Computed values

Calculations on rutile niobium(IV) oxide (under 2.5 GPa) with r2SCAN meta-GGA yield a volume of 11.7 Å³/atom. Experimentally, NbO2 (I41/a) at ambient pressure has a volume of 11.68 Å³/atom (diffraction).
Calculations on As1 B2 In3 Sb4 in R3m, no. 160 with r2SCAN meta-GGA (remark: without LO-TO splitting) yield a top optical phonon of 565 cm-1.